First-principles data

Within a study of an altermagnet's splitting in HSE06 (with r2SCAN+rVV10's k-mesh correction), orthorhombic MnMgSe2 (Pna21, orthorhombic) (remark: from a coarse k-mesh) is found to have a mean altermagnetic splitting in HSE06 of 0.009 eV. Within r²SCAN, trigonal AlAcSi2 (P-3m1, trigonal) is found to have a net magnetic moment of 0.00 μB/atom. orthorhombic Cs2FeO5P (Pmn21, orthorhombic) was studied in r2SCAN+U, where its theoretical least direct gap equals 3.31 eV. Cs2BaTe2 (C2/c) was studied in r²SCAN, where its volume equals 61.3 Å³/atom. Within r²SCAN, rhombohedral MoVF6 (R-3, rhombohedral) is found to have a largest atomic moment of 1.66 μB, a magnetisation of 0.56 T and a lead of parallel spins over the best other order of 5.3 meV per magnetic atom. Within r²SCAN, monoclinic OsPTe (P21/c, monoclinic) is found to have a formation energy of -0.43 eV/atom. AgMnO2 (C2/m) was studied in r2SCAN+U+rVV10, where its largest atomic moment equals 3.34 μB, its magnetisation equals 0.00 T and its lead of parallel spins over the best other order equals -32 meV per magnetic atom. Within GGA-PBE, cubic Fe4CoNi4S8 (F-43m, cubic) is found to have a volume of 14.1 Å³/atom. Within LDA, Y6CoBi2 (P-62m) is found to have a net magnetic moment of 0.00 μB/atom. Within GGA-PBE, KBiTi2O6 (I4mm) is found to have a formation energy of -2.43 eV/atom. hexagonal CuPtHf (P-62m, hexagonal) was studied in r²SCAN, where its formation energy equals -0.71 eV/atom. W2Fe5Al3 (I4/m) was studied in r²SCAN, where its volume equals 12.2 Å³/atom. tetragonal Hg2Pt2Cs (I4/mmm, tetragonal) was studied in r2SCAN+rVV10, where its net magnetic moment equals 0.00 μB/atom. Within r²SCAN, rhombohedral Co7Mo6 (R-3m, rhombohedral) is found to have a volume of 12.8 Å³/atom. Experiment gives it a volume of 12.90 Å³/atom (diffraction). Ba2ScPaO6 (Fm-3m) was studied in r²SCAN, where its formation energy equals -3.66 eV/atom. Within r2SCAN+U, monoclinic MnCuAg2O4 (P2/m, monoclinic) is found to have a formation energy of -1.02 eV/atom. orthorhombic MgH2P2O5 (Fdd2, orthorhombic) was studied in GGA-PBE, where its formation energy equals -1.82 eV/atom. orthorhombic RhTaP (Pnma, orthorhombic) was studied in r²SCAN, where its density equals 12.39 g/cm³, its energy above competing phases equals 32 meV/atom, its cohesive energy equals 6.45 eV/atom and its states at Fermi level equals 0.56 per eV per atom. YMgTl (P-62m) was studied in r²SCAN, where its bulk modulus equals 60 GPa. Within r²SCAN, hexagonal FeZr6Te2 (P-62m, hexagonal) is found to have a volume of 21.4 Å³/atom. Within r²SCAN, orthorhombic dipotassium carbonate (Pmmn, orthorhombic) is found to have a volume of 17.2 Å³/atom. In the lab, K2CO3 (P21/c) shows a volume of 15.66 Å³/atom (diffraction). Within an optimally tuned hybrid with spin-orbit coupling, cubic perovskite rubidium magnesium fluoride (Pm-3m, cubic) is found to have a theoretical band gap of 12.95 eV. Within r2SCANh, orthorhombic CuBS2 (Pna21, orthorhombic) is found to have a volume of 14.1 Å³/atom. tetragonal Cu2SiP2 (I-42d, tetragonal) was studied in r²SCAN, where its net magnetic moment equals 0.00 μB/atom.